Calculated properties

Task: estimate the HSE06 hybrid DFT result for Ag3TeO4F (space group P-43m).
Answer: calculated energy gap 1.48 eV

Q: What does SevenNet-0+D3(BJ) (machine-learned potential) give for BaMg5P4 (space group P-3m1)?
A: The formation energy from the elements is -0.80 eV atom⁻¹.

Q: What does PET-MAD-S 1.6 (machine-learned potential) give for Mg4HgS5 (space group R3m)?
A: The Voigt–Reuss–Hill shear modulus is 18.97 GPa, the aggregate Young's modulus Y (VRH) is 51.26 GPa, the elastic constant C11 is 88.40 GPa, the elastic constant C12 is 44.89 GPa, the elastic constant C13 is 38.24 GPa and the elastic constant C33 is 96.36 GPa.

Task: estimate the WC result for GaBP2 (space group P-4m2) ((110) in-plane biaxial strain of -1.2%).
Answer: calculated energy gap 0.15 eV

Task: estimate the PET-OMAD-S (machine-learned potential) result for HfSiP2 (space group Pm).
Answer: mean atomic volume 16.1 A^3/atom

Task: estimate the r2SCAN meta-GGA result for InGeSb2 (space group R-3m).
Answer: formation energy from the elements 0.09 eV atom⁻¹

Task: estimate the DFT (PBEsol) result for CsCl-type CsI (space group Pm-3m).
Answer: Voigt–Reuss–Hill shear modulus 7.94 GPa, aggregate Young's modulus Y (VRH) 19.75 GPa, elastic constant C11 24.97 GPa, elastic constant C12 6.78 GPa and elastic constant C44 7.25 GPa
Experimentally, CsI (Pm-3m) has a shear modulus of 7.37 GPa (CsCl type, 286 K, Hill average from single-crystal constants, ultrasonic pulse), a Young's modulus of 18 GPa, a C11 of 24.52 GPa (single crystal, 300 K), a C12 of 6.61 GPa (CsCl type, single crystal, 298 K) and a C44 of 6.24 GPa (single crystal, 300 K).

Q: What does r2SCAN+rVV10 give for NbPd2 (space group Immm)?
A: The mean atomic volume is 15.6 A^3/atom.

Q: What does HSE06 hybrid DFT give for ZrNbSi (space group Ima2)?
A: The density of states within about 0.2 eV of the Fermi energy is 0.498 states/eV per atom.

Q: What does r2SCAN meta-GGA give for CdLa2SiO6 (space group R-3)?
A: The mean atomic volume is 12.3 A^3/atom.

Q: What does HSE06 hybrid DFT give for Ta4C2PS (space group P-6m2) (same cell size and shape as V4C2PS)?
A: The density of states within about 0.2 eV of the Fermi energy is 0.282 states/eV per atom.

Q: What does r2SCAN meta-GGA give for VCr2Rh9 (space group P-3m1)?
A: The lowest zone-center optical phonon frequency (negative if imaginary) is 103.7 cm⁻¹.

Q: What does DFT (PBEsol) give for Zn2Al (space group C2/m) (remark: without LO-TO splitting)?
A: The ω_max(Γ) is 278 cm⁻¹.

Task: estimate the DFT (PBEsol) result for CsRbCaCl4 (space group I4mm).
Answer: formation energy from the elements -2.24 eV atom⁻¹

Task: estimate the r2SCAN meta-GGA result for La4In4SeS (space group C2/m) (remark: without LO-TO splitting).
Answer: ω_max(Γ) 192 cm⁻¹

Task: estimate the BEEF-vdW result for Ag2ZnSnS4 (space group I-42m).
Answer: mean atomic volume 24.1 A^3/atom

Q: What does MACE-MPA-0 (machine-learned potential) give for V3In (space group Pm-3n)?
A: The mean atomic volume is 15.3 A^3/atom.

Task: estimate the DFT (PBEsol) result for HfAuAl (space group P63/mmc).
Answer: lowest zone-center optical phonon frequency (negative if imaginary) -74.06 cm⁻¹

Q: What does r2SCAN meta-GGA give for ZrCu2Ga (space group P6_3/mmc)?
A: The ρ_calc is 7.909 g/cm³, the ⟨dNN⟩ is 2.566 Å, the unit-cell edge length a is 4.165 Å, the lattice parameter c is 8.051 Å and the average nearest-neighbor distance at the 6-coordinate Ga site is 2.513 Å.

Q: What does r2SCAN meta-GGA give for Sc2NO (space group R-3m)?
A: The mean atomic volume is 11.2 A^3/atom.

Task: estimate the DFT-LDA result for PbCdSe2 (space group P3m1).
Answer: reciprocal of the direction-averaged inverse hole effective mass 0.834 m₀

Q: What does DFT (PBEsol) give for Ba2MgInZn2Ga4 (space group C222) ((001) in-plane biaxial strain of -0.5%) (remark: doubtful)?
A: The density of states within about 0.2 eV of the Fermi energy is 0.419 states/eV per atom.

Q: What does DFT-LDA give for Co3NiMn4 (space group Im-3m)?
A: The mean atomic volume is 10.8 A^3/atom.

Q: What does r2SCAN meta-GGA give for MgBeCd4Se2Te4 (space group C2) (+1% uniaxial deformation along [010])?
A: The lowest zone-center optical phonon frequency (negative if imaginary) is 35.35 cm⁻¹, the orientationally averaged electronic relative permittivity εr,∞ is 6.749 and the isotropically averaged refractive index n(λ → ∞) is 2.598.

Task: estimate the PET-OMat-S (machine-learned potential) result for hexagonal close-packed Lu ((11-20) in-plane biaxial strain of +1%).
Answer: mean atomic volume 29.9 A^3/atom
In experiments on unstrained Lu (P63/mmc), the volume is 29.50 Å³/atom (diffraction).

Task: estimate the DFT (PBEsol) result for CdTa2O6 (space group Imm2) (same cell size and shape as ZnTa2O6).
Answer: calculated energy gap 2.90 eV

Q: What does r2SCAN meta-GGA give for Ta2Mo3 (space group I4/mmm)?
A: The ρ × λ parallel to the c axis is 9.139 10⁻¹⁶ Ω m².

Task: estimate the HSE06 hybrid DFT result for Sr2IrSnN2 (space group Pmmm) (remark: doubtful: it includes the strain energy of another functional's geometry).
Answer: formation energy from the elements -0.40 eV atom⁻¹

Q: What does r2SCAN meta-GGA give for AlB4P5 (space group R3m)?
A: The formation energy from the elements is -0.35 eV atom⁻¹.

Q: What does r2SCAN+rVV10 give for Ni2Al (space group Cmc2_1)?
A: The formation energy from the elements is -0.30 eV atom⁻¹.

Q: What does mTASK give for CaPdNiP2 (space group I-4m2) (+3.6% uniaxial deformation along [001])?
A: The density of states within about 0.2 eV of the Fermi energy is 0.432 states/eV per atom.

Q: What does DFT (PBEsol) give for Ag2ZnPbSe4 (space group I-4) (same cell size and shape as Ag2ZnPbS4) (remark: without LO-TO splitting)?
A: The ω_max(Γ) is 267 cm⁻¹.